radium barium nickel oxide Ra₂BaNiO₄ (space group P4/nmm, no. 129) by HSE06, on the structure from r²SCAN+U, of the electrons alone, at long wavelengths => RI 1.998, birefringence δ 0.000
HfO2 (space group Pbcn) by r²SCAN, without spin-orbit coupling, over all directions => me* 1.06 m_0
Cs2AgTaTe4 (space group C2) by r²SCAN+rVV10 => total magnetic moment per atom 0.00 Bohr magnetons per atom
molybdenum technetium germanide Mo₂Tc₅Ge₂ (space group I4/mmm, no. 139) by linear response in r²SCAN => electron-phonon coupling constant λ 0.99
Sc₂SiS (space group R-3m, no. 166) by Meep, on r²SCAN => polarization extinction ratio (PER) of the wire grid at 365 nm 20.4 dB, transmittance of the wire-grid polariser at a wavelength of 365 nm 65 %
titanium aluminum carbide Ti₄AlC₃ (space group P6₃/mmc, no. 194) by phonons alone in PBEsol, at 300 K => electron MFP at 300 K 14.5 nm
CaCu₂Al intermetallic (space group Pna2₁, no. 33), (310)-oriented surface by GGA-PBEsol => work function Φ 3.62 eV
Si₈BC₈P (space group P3m1, no. 156) by r²SCAN+rVV10 => electron effective mass in the lightest direction 0.31 m_0, m*e along the heaviest axis 0.52 m_0, splitting between the lowest and next conduction bands at the conduction band minimum 0.75 eV, minimum interband spacing to the next-higher band over near-edge electron states 0.39 eV, energy separation between the CBM and the opposite-spin conduction band edge 0.00 eV, minimum eigenvalue of the hole effective-mass tensor 0.45 m_0
ZnRh₂O₄ (zinc rhodate) (space group Fd-3m, no. 227), (111)-oriented surface by r²SCAN => ionization potential (IP) 4.19 eV
Rb₈AuIn₁₁ intermetallic (space group R-3c, no. 167) by r²SCAN (remark: the magnetic order is undecided) => maximum local magnetic moment 0.01 μ_B, saturation magnetization 0.01 T, magnitude of the spin polarization at the Fermi level 4 %
TiGeO4 (space group Cmmm) by r²SCAN+U => total magnetic moment per atom 0.00 Bohr magnetons per atom
InSi₂P (space group Pmn2₁, no. 31) by r²SCANh => calculated E_gap 1.45 eV
niobium beryllium carbide NbBe₂C₂ (space group P-3m1, no. 164), (0001)-oriented surface by r²SCAN => surface energy σ 1.74 J m⁻²
NbGaSi (space group I41/amd), spin-orbit: if heavy by r²SCAN => r2SCAN electron-phonon resistivity at 300 K in the lowest-resistivity direction, including any SOC correction 18.19 μΩ·cm, resistivity along the most resistive direction divided by that along the least resistive (r²SCAN, any spin-orbit correction included) 3.43, phonon-limited resistivity at 77 K from the Ziman formula (r2SCAN, including any spin-orbit correction) 2.30 μΩ·cm, relative increase in electron-phonon resistivity with temperature at 300 K in r²SCAN (spin-orbit correction included, if any) 0.402 % per K, Drude relaxation time at 300 K (r2SCAN, with any spin-orbit correction) 31.1 fs, r2SCAN plasma energy including any spin-orbit correction 2.57 eV
BeP₂ (beryllium diphosphide) (space group Pna2₁, no. 33), start: r²SCAN by GW (G0W0 from r²SCAN) => calculated E_gap 2.20 eV
Be8BAsSe2S6 (space group P3m1) by DD-RSH-CAM with spin-orbit coupling => offset of the lowest direct gap above the band gap calculated with DD-RSH-CAM 1.14 eV
BaCu₂GeSe₄ (space group P3₁21, no. 152) by r²SCAN+rVV10 => max. principal κL (300 K, BTE, r2SCAN) 1.69 W/mK
dysprosium nickel boride DyNiB₄ (space group I4/mmm, no. 139), (111)-oriented surface, no spin by r²SCAN => surface energy σ 1.99 J m⁻²
AcScO3 (space group R-3c) by r²SCANh => high-frequency dielectric constant 4.34, min. optical phonon freq. (Γ point) -50 1/cm, ω_max(Γ) with LO–TO splitting 709 1/cm
ordered CdSe₀.₂₅S₀.₇₅ (space group P-43m, no. 215) by HSE => calculated E_gap 1.94 eV
HfS (hafnium monosulfide) (space group P6₃/mmc, no. 194) by rev-vdW-DF2 => E_f -1.49 eV per atom
AgSbTe₃ (space group R-3m, no. 166) by r²SCAN+D4 => E_f -0.04 eV per atom
ZnIn₂GeN₄ (space group Pc, no. 7) by r²SCAN+rVV10 => crystal density 6.65 g/cc, energy above the convex hull of competing phases 15 meV atom⁻¹, energy of cohesion 4.04 eV per atom
Li₂Nb₅Pd intermetallic (space group P4/nmm, no. 129) by PBEsol with the coupling to phonons => linear specific heat coefficient 31.65 mJ/(mol K²)
Cs₂LiPO₄ (space group Cmc2₁, no. 36) by r²SCAN => crystal density 4.31 g/cc, energy above the convex hull of competing phases -20 meV atom⁻¹, energy of cohesion 4.66 eV per atom
Be4TeSe3 (space group P-43m), (110) surface by r²SCAN+rVV10 => surface energy σ 0.63 J m⁻²
CaPt₂Be₂ intermetallic (space group I4/mmm, no. 139) by r²SCAN => mean atomic volume 15.6 Å^3/atom
copper mercury gallium sulfide CuHg₂GaS₄ (space group I-4, no. 82) by r²SCAN => mean atomic volume 22.0 Å^3/atom
cubic thulia by HSE => mean atomic volume 14.0 Å^3/atom [lab value: volume 14.43 Å³/atom (diffraction)]
Dy₂Pt₂Pb intermetallic (space group P4/mbm, no. 127) by r²SCAN => ρ(300 K) 23.5 μΩ·cm
(10-17) dolomite-type BaSn(BO₃)₂ surface by r²SCAN => surface energy σ 0.85 J m⁻²
Fe₂TiO₅ (iron(III) titanate) (space group C2/c, no. 15) by HSE => calculated lowest direct bandgap 3.45 eV, crystal density 4.79 g/cc, energy above the convex hull of competing phases 34 meV atom⁻¹ [lab value: density 4.81 g/cm³ (monoclinic, V3O5 type, single crystal, directly measured density, not X-ray); Fe2TiO5 (alloy, Cmcm): smallest direct gap 2.16 eV (diffuse reflectance)]